Computed values

| compound | symmetry | system | functional | remark | result | experiment |
|---|---|---|---|---|---|---|
| VIrGe | F-43m | - | rSCAN | - | formation energy -0.55 eV per atom | - |
| ReLi2Br4Cl2 | P-1, no. 2 | - | r2SCAN+rVV10 | not the ground state; doubtful | hole mass (harmonic mean over directions) 1.814 m_e | - |
| Hf3Ni | P4/mmm | - | HSE06 | - | elastic Debye temperature 244.4 K | - |
| Hf3Sc5In | Imm2 | - | rev-vdW-DF2 | - | density of states within about 0.4 eV of the Fermi level 1.416 states/eV per atom | - |
| AgCeGe | P63mc, no. 186 | - | PBEsol | - | lattice constant a 4.504 Å; lattice constant c 7.365 Å; density 8.229 g/cm³; mean distance to the nearest neighbour 2.776 Å | a = 4.544, c = 7.711 Å (diffraction) |
| Pt2W | Cmcm, no. 63 | - | HISS | - | density of states within about 0.2 eV of the Fermi level 0.287 states/eV per atom | - |
| Ba4In5GaSi2 | Imm2 | - | PET-OMat-S (machine-learned potential) | - | highest zone-centre vibration of the computed cell 227.3 cm⁻¹ | - |
| Pd2Al | C2/m | - | PBEsol | without LO-TO splitting | highest zone-center phonon frequency 392 cm⁻¹ | - |
| SnCdSSe | R-3m, no. 166 | - | HSE03 | - | calculated band gap 0.49 eV | - |
| Au2SnSSe2 | Cmc21 | - | r2SCAN | - | volume 29.9 Å³ per atom | - |
| WMoY2O8 | C2, no. 5 | - | PBEsol+DMFT | - | largest lasting moment of a d shell in the paramagnet 1.706 μB; largest instantaneous moment of a d shell 2.104 μB | - |
| AuNi2 | I4/mmm, no. 139 | - | EAM (force field) | - | volume 13.0 Å³ per atom | - |
| Cd4SSeTe2 | R3m, no. 160 | - | r2SCAN+rVV10 | - | mean electron effective mass 0.09 electron masses | - |
| BiFrF6 | R-3, no. 148 | - | HSE06 | - | formation energy -2.26 eV per atom | - |
| Ga3AlSbP3 | Pm | - | MACE-MPA-0 (machine-learned potential) | - | formation energy -0.36 eV per atom | - |
| Ga2CuAgSe4 | I-4, no. 82 | P = 6 GPa | r2SCAN | - | lowest optical phonon at the zone centre (negative if imaginary) 27.85 cm⁻¹ | - |
| MgCa2BaO | P4/mmm, no. 123 | - | LDA | - | formation energy -1.27 eV per atom | - |
| PtRuP | F-43m, no. 216 | - | optB88-vdW | - | volume 15.0 Å³ per atom | - |
| Mg4CdZnS6 | P2/m | - | PBEsol | - | calculated smallest direct gap 1.650 eV | - |
| AlSiS3 | P-31m, no. 162 | in the unit cell of InSiS3 | rVV10 | - | calculated band gap 1.27 eV | - |
| LaZrNi2Ge2 | P-3m1 | - | r2SCAN | - | volume 18.4 Å³ per atom | - |
| tungstic oxide | Pbcm, no. 57 | +1.5% [100] uniaxial strain, lateral dimensions fixed | WC | - | calculated smallest direct gap 0.883 eV | unstrained WO3 (P21/c): smallest direct gap = 3.5 eV (direct optical gap, photoelectrochemical) |
| SnSi2 | Imma | -2.25% biaxial strain in the (001) plane | r2SCAN | - | volume 23.7 Å³ per atom | - |
| Ge2N2O | Cmc21, no. 36 | +3% [010] uniaxial strain, lateral dimensions fixed | PBEsol | - | lowest optical phonon at the zone centre (negative if imaginary) 136.8 cm⁻¹; mean electronic relative permittivity 4.161; long-wavelength refractive index (mean over directions) 2.040 | Ge2N2O (phase not stated): refractive index = 1.8 (film, GeO2 layer nitrided by long ammonia anneal) |
| MnLiCsTe2 | I-4m2, no. 119 | ε_biax = +0.8% in the (001) plane | HSEsol | not the ground state | largest spin moment on one atom 4.623 μB; energy relative to the unstrained cell 0.557 meV/atom; mean in-plane stress, positive in tension 0.347 GPa | - |
| SnNI | P4/nmm, no. 129 | - | optB88-vdW | - | volume 24.4 Å³ per atom | - |
| FeCr3Mo2 | R-3m, no. 166 | -1.5% uniaxial deformation along [11-20] | PBEsol | - | lowest optical phonon at the zone centre (negative if imaginary) 134.3 cm⁻¹ | - |
| Zn4SSe3 | P-43m, no. 215 | P = 4 GPa | Stillinger-Weber (force field) | - | volume 21.1 Å³ per atom | - |
| antiperovskite AlLa3C | - | - | r2SCAN | - | density of states within about 0.2 eV of the Fermi level 0.625 states/eV per atom | - |
| V2W2CN3 | Cmmm, no. 65 | - | HSE06 | without LO-TO splitting | highest zone-center phonon frequency 801 cm⁻¹ | - |
| Zn3Pd2Mg | P6/mmm, no. 191 | - | PET-OMAD-S (machine-learned potential) | - | elastic constant C44 45.61 GPa; Poisson's ratio (Hill average) 0.329; longitudinal speed of sound in a polycrystal 4.644 km/s; transverse speed of sound in a polycrystal 2.344 km/s; elastic Debye temperature 312.3 K | - |
| delafossite copper indium oxide | - | +1.2% [0001]/[1-100] shear strain | WC | without LO-TO splitting | highest zone-center phonon frequency 652 cm⁻¹ | unstrained CuInO2 (3-layer polytype, R-3m): highest zone-centre phonon = 678 cm⁻¹ (powder, Raman) |